Crystal	Symmetry	System	Method	Volume [Å³ per atom]	lab value
lead tetrachloride	I4̄2m, no. 121	-	sX-LDA	28	PbCl4 (C2/c): volume 30.40 Å³/atom (150 K, diffraction)
Ge2Sn	P4/nmm	-	SCAN+rVV10	22	-
Ruddlesden-Popper strontium orthotitanate	-	(110) plane strained biaxially by +0.5%	DFT-r2SCAN	14	unstrained Sr2TiO4 (I4/mmm): volume 13.58 Å³/atom (diffraction)
AlB2-type tantalum diboride	-	(101̄0) plane strained biaxially by +1.2%	DFT-r2SCAN	9	unstrained TaB2 (P6/mmm): volume 8.81 Å³/atom (diffraction)